Computed values

SnGe5P6 (Cm) / HSE06+D3(BJ) / theoretical Eg 0.00 eV
Ag2CaBaP2 (#164) / GW (G0W0 from r²SCAN) / theoretical Eg 0.33 eV
RhVZr2 (#123), in the Ta2VRh lattice / HSE06 / theoretical Eg 0.00 eV
ZrRhAu2 (P4/mmm) / HISS / theoretical Eg 0.00 eV
NiPt3Hf4Ge4 (#160) / HSE06 / theoretical Eg 1.08 eV
AuAgBr2Cl2 (#2), -4.5% (001) biaxial strain, out-of-plane dimension fixed / rev-vdW-DF2 / theoretical Eg 0.23 eV
BaAu2O4 (I41/a) / r2SCAN / theoretical Eg 1.84 eV
MgSr2BN3 (#123) / HLE17 / theoretical Eg 1.04 eV
Ga3AlN2P2 (P3m1), on the lattice of Ga3AlN2As2 / HSE06 / theoretical Eg 0.00 eV
AlGa2InP4 (#38) / PBEsol / theoretical Eg 1.05 eV
AlNi4CuP (#123), in the PdNi4AlP lattice / PBEsol+DMFT / theoretical Eg 0.00 eV
AlPtTa (#216), -3.6% strain along the [110] axis, no transverse cell relaxation / SCAN / theoretical Eg 0.36 eV
AlLaBr6 (#225) / GW (G0W0 from HSE06) / theoretical Eg 5.26 eV
Nb4Rh4Sn3Sb (P-43m), +0.5% biaxial strain in the (111) plane / TM / theoretical Eg 0.00 eV
beta-Si3N4 (P63/m), +1.5% biaxial strain in the (0001) plane, other dimensions held / HSE06 / theoretical Eg 5.88 eV; vs lab value: unstrained Si3N4 (amorphous): band gap 5.0 eV (stoichiometric)
ZnK2O2 (#139) / DD-r²SCANH / theoretical Eg 5.15 eV
AuCuIn2O4 (P-6m2) / SCAN0 / theoretical Eg 2.17 eV
Mg2CdZnTe4 (Cm), +1.5% uniaxial strain along [010] / AM05 / theoretical Eg 1.39 eV
Cd2RaSb2 (#164), under an applied pressure of 6 GPa / PBEsol (remark: doubtful: the gap is so narrow that the bands may be crossed or inverted) / theoretical Eg 0.12 eV
Al2In3As5 (#119), in the In3Al2P5 lattice / HSE06 / theoretical Eg 1.63 eV
Al3Pt2Pd (#123) / HSE06 / theoretical Eg 0.00 eV
Al3GaSb3As (#25), (100) in-plane biaxial strain of +0.75% / r2SCAN / theoretical Eg 0.83 eV
Lu2BiSbO8 (C2) / PBEsol / theoretical Eg 0.94 eV
SO2 (#41) / PBE0-1/3 / theoretical Eg 6.11 eV
MgLi2SiSe4 (Pmn21) / HSE06 / theoretical Eg 3.49 eV
tetragonal MoSrO4, (100) in-plane biaxial strain of +4.5% / DD-RSH-CAM / theoretical Eg 7.10 eV
chalcopyrite MgSiP2, +3% strain along the [100] axis, no transverse cell relaxation / LDA / theoretical Eg 1.28 eV; vs lab value: unstrained MgSiP2 (I-42d): band gap 2.2 eV
Al7Cu (#2) / SCAN / theoretical Eg 0.00 eV
In5P3As2 (#160) / r²SCANh / theoretical Eg 0.99 eV; vs lab value: In5P3As2 (alloy, F-43m): band gap 0.93 eV (film, 4 K, photoluminescence)
Zn4Ni2Y (#139) / r2SCAN / theoretical Eg 0.00 eV
Sn2Mg (#166) / MS1 / theoretical Eg 0.00 eV
YTeBr (#59), (001) in-plane biaxial strain of +1% / r²SCAN+D3(BJ) / theoretical Eg 1.70 eV